## Os5As4S6 (P21/c, no. 14)
r2SCAN meta-GGA results
formation enthalpy: -0.40 eV atom⁻¹

## Ir15ThLa15CaO48 (P1, no. 1)
r2SCANh results
mass per unit volume: 9.79 g/cm³

## Nb3Cl7 (Cmce, no. 64)
r2SCAN+rVV10 results
mean atomic volume: 22.8 A^3/atom
experiment: volume 22.77 Å³/atom (diffraction)

## Lu3C (P-3m1)
r2SCAN+D4 results
formation enthalpy: -0.34 eV atom⁻¹

## Ga16Zn5Si3As24 (P2, no. 3), (1 1 -3) surface plane
r2SCAN meta-GGA results
specific surface energy: 0.74 J/m²

## ScInP2O8 (I-4m2, no. 119), (1 1 0) surface plane
r2SCAN meta-GGA results
specific surface energy: 0.96 J/m²

## SrCs2B3CN2 (C2, no. 5)
r2SCAN+rVV10 results
mass per unit volume: 2.88 g/cm³
energy above the lowest-energy combination of other phases: 70 meV atom⁻¹
E_coh: 5.11 eV atom⁻¹
density of states at the Fermi energy: 0.25 per eV per atom

## La2ONBr (I-4m2)
HSE06 hybrid DFT results
mean atomic volume: 23.3 A^3/atom

## InTeI (P21/c, no. 14), substitutional magnesium on the indium site
r2SCAN+rVV10, against HSE06's band edges results
energy of the defect's acceptor level (E_VBM = 0): 0.84 eV
depth of the deepest CTL from the closest band edge: 0.84 eV

## Co47FeSi23B (Pm, no. 6)
r2SCAN meta-GGA results
bulk modulus B0: 231 GPa

## MgCuLiSiS4 (P21, no. 4)
HSE06 hybrid DFT results
theoretical E_gap: 3.60 eV

## Ti5Tl2O11 (C2/m, no. 12)
r2SCAN+U+rVV10 results
elastic shear modulus: 58 GPa
Young modulus: 151 GPa

## ilmenite AgSbO3 (R-3, no. 148)
HSE06 hybrid DFT results
theoretical E_gap: 1.80 eV
experiment: optical gap 2.5 eV (at room temperature, by spectroscopic ellipsometry, on a pressed pellet)

## YK4Sb3Te8 (P4332, no. 212)
r2SCAN+rVV10 results
mean atomic volume: 34.7 A^3/atom

## Al2Ge3Se2 (R-3m, no. 166)
G0W0@r2SCAN (with r2SCAN's spin-orbit coupling added) results
theoretical lowest direct energy gap at the G0W0 level including spin–orbit interaction: 1.28 eV
lowest direct bandgap relative to the fundamental bandgap (one-shot GW with spin-orbit interaction): 0.11 eV

## IrReHf2 (Fm-3m, no. 225), (3 3 1) surface plane
r2SCAN meta-GGA results
specific surface energy: 2.91 J/m²

## Hg2PbS2O6F8 (P-3, no. 147)
HSE06+D3 results
theoretical E_gap: 3.27 eV

## Pd3ZnF8 (Cmmm, no. 65)
r2SCAN+rVV10 results
formation enthalpy: -1.70 eV atom⁻¹

## Ba10Ni5Ta4O30 (R-3m), (01-12) surface, no spin
r2SCAN+U results
specific surface energy: 0.76 J/m²

## K2Nb5O8 (P4mm)
r2SCAN meta-GGA results
mean atomic volume: 13.7 A^3/atom

## orthorhombic antiperovskite Ca3SiO (Pnma, no. 62)
r2SCAN+rVV10 results
mass per unit volume: 2.65 g/cm³
energy above the lowest-energy combination of other phases: -30 meV atom⁻¹
E_coh: 4.54 eV atom⁻¹

## Pb2ZrO4 (P42/mbc)
HSE06 hybrid DFT results
formation enthalpy: -2.13 eV atom⁻¹

## Cu3NbPo4 (P-43m, no. 215), elements: metals
r2SCAN meta-GGA results
remark: another defect is cheaper
minimum anti-site pair energy: 2.68 eV

## V2TiO7 (Pa-3, no. 205)
Slack's formula on r2SCAN's elastic constants results
lattice thermal conductivity at 300 K from the Slack model: 2.9 W/(m K)